Computed values

When alpha-quartz silicon dioxide in P3$_2$21 is calculated with DD-PBE0, the theoretical minimum direct band gap is 10.66 eV. Measurements on SiO2 (P42/mnm) find an optical gap of 8.75 eV (single crystal, 290 K, optical absorption threshold). We ran r2SCAN meta-GGA on MgZn$_2$Cd$_3$Se$_3$Te$_3$ in Cm and found that its volumetric mass density is 5.234 g/cm3, its average distance from each atom to its closest neighbor is 2.621 angstrom, its lattice constant a is 7.529 angstrom, its unit cell dimension b is 13.05 angstrom, its c is 7.610 angstrom and its lattice parameter β (conventional cell) is 109.2 deg. When Sc$_4$AsP$_2$Bi in P2/m is calculated with r2SCAN meta-GGA, the average distance from P to its 6 nearest neighbors is 2.688 angstrom. We ran DFT-LDA on Ge$_2$Te$_3$ in P-31m and found that its N(E) within ~0.4 eV of E$_F$ is 0.395 states/eV per atom. When Lu$_2$Al$_2$GaN$_5$ in R-3m (-3.6% uniaxial strain along [1-100]) is calculated with HSE06 hybrid DFT, the theoretical minimum direct band gap is 2.894 eV. We ran r2SCAN meta-GGA on LaCoNiAs2 in I-4m2 (-3% uniaxial strain along [001], other dimensions held) (remark: doubtful: it relaxed to a cell whose proportions differ from the given one's by over 8%; without LO-TO splitting) and found that its top zone-centre optical mode is 259 cm⁻¹. When HgCd$_3$S$_2$Te$_2$ in P3m1 (on the lattice of HgZn3S2Te2) is calculated with r2SCAN meta-GGA, the lowest optical phonon frequency at Γ (imaginary shown as negative) is -31.31 cm⁻¹. We ran HSE06 hybrid DFT on CdAl$_4$P$_4$Te in R3m (+2% uniaxial strain along [11-20], other dimensions held) and found that its theoretical energy band gap is 0.9 eV. When CaMgTl$_2$Cl$_6$ in R-3 is calculated with MACE-MPA-0 (machine-learned potential) (remark: without LO-TO splitting), the top zone-centre optical mode is 252 cm⁻¹. When CsRb$_2$MgBr$_5$ in Immm is calculated with HSE06 hybrid DFT, the theoretical energy band gap is 5.0 eV. We ran r2SCAN meta-GGA on TaCu$_2$In in Fm-3m (+3% biaxial strain in the (110) plane) (remark: without LO-TO splitting) and found that its top zone-centre optical mode is 190 cm⁻¹. When BaPd$_2$Si in R-3m (on the lattice of BaPd2Ga) is calculated with GGA-PBEsol (remark: doubtful), the Drude plasma frequency for light polarized along c is 1.808 eV. We ran HSE06 hybrid DFT on Cu2Au7 in P-31m and found that its enthalpy of formation is 0.0 eV atom⁻¹. We ran HSE06@PBE on RbNaS in P4/nmm and found that its theoretical minimum direct band gap is 3.536 eV. We ran DFT-LDA on beta-carborundum and found that its volume is 10 Å3/atom. In experiments on SiC (F-43m), the volume is 10.35 Å³/atom (diffraction). When BaMgAl$_3$ in I-4m2 (+2% uniaxial strain along [100]) is calculated with HSE06 hybrid DFT, the volume is 25 Å3/atom. When Cs2 H6 K1 Rh1 in Fm-3m, #225 is calculated with r²SCAN+rVV10, the volume is 17 Å3/atom. We ran HSE06 hybrid DFT on VFe$_4$AlSi$_2$ in R-3m (-0.75% biaxial strain in the (10-10) plane) and found that its strain perpendicular to the (10-10) plane is 0.418 %. We ran HSE06 hybrid DFT on PdAg5 in Cmmm (+1.6% biaxial strain in the (100) plane) and found that its N(E) within ~0.2 eV of E$_F$ is 0.215 states/eV per atom, its strain energy is 2.753 meV per atom and its mean biaxial stress (tension positive) is 1.374 GPa. When ScIr$_2$In in Fm-3m is calculated with PET-OMAD-S (machine-learned potential), the B$_0$ is 186 GPa. We ran PET-OMAD-S (machine-learned potential) on Pt$_2$SeS in Fmmm (-1.5% uniaxial strain along [100]) and found that its lowest optical phonon frequency at Γ (imaginary shown as negative) is 52.30 cm⁻¹. When In4S5Te in C2/m is calculated with rev-vdW-DF2 (remark: without LO-TO splitting), the top zone-centre optical mode is 323 cm⁻¹. When Cu$_2$Al$_2$SSe$_3$ in C2 is calculated with r2SCAN meta-GGA, the volume is 21 Å3/atom. When W$_2$Mo$_2$S$_7$Se in P3m1 (+0.75% biaxial strain in the (0001) plane) is calculated with rVV10, the lowest optical phonon frequency at Γ (imaginary shown as negative) is 16.54 cm⁻¹.